r2SCAN run on silver niobate (space group Ima2) finished: atomic volume = 12.3 Å3/atom [expt.: AgNbO3 (Pbcm): volume = 12.15 Å³/atom (292 K, diffraction)]
r2SCAN run on HfZr2CdB4 (space group P-6m2) finished: atomic volume = 13.2 Å3/atom
r2SCAN run on Co2H (space group Pn-3m) finished: atomic volume = 8.2 Å3/atom
r2SCAN run on LiMoAlSi (space group F4̄3m) finished: atomic volume = 13.8 Å3/atom
r2SCAN+rVV10 run on Y₄Cu₂O₉ (space group I4̄2m), no spin finished: atomic volume = 13.8 Å3/atom
PBE run on Pd2Bi (space group I4/mmm) finished: atomic volume = 19.7 Å3/atom
PBEsol run on Hg₃Sn (space group Pm3̄m) finished: atomic volume = 23.7 Å3/atom
r2SCAN+rVV10 run on MgZn₂BN₃ (space group P6₃mc) finished: atomic volume = 11.8 Å3/atom